Benchmark for C2H14Mn2N2O10P2 (P1)

Volume
- calculated, r2SCAN+U+rVV10: 8.46 Å³/atom
- experiment: 8.48 Å³/atom (294 K, diffraction)